Calculated properties

* ZrPbO4 (I-4m2): GGA-PBEsol (remark: doubtful) lattice thermal conductivity along the c axis at 300 K 2.950 W/(m K)
* tetragonal Mg-Ti-Sn compound MgTi2Sn (P4/mmm, #123), constrained to the MgSc2Sn lattice: revTPSS (remark: doubtful) density of states within about 0.2 eV of the Fermi level 1.264 states/eV per atom, mean Fermi velocity 2.324 10⁵ m/s, largest spin moment on one atom 0.326 μB
* rhombohedral CdSb2PbO6 (R3, #146): WC mean electron mass 0.93 electron masses
* cadmium germanium diphosphide chalcopyrite: optB88-vdW volume 23.5 Å³ per atom [lab value: volume 22.15 Å³/atom (diffraction)]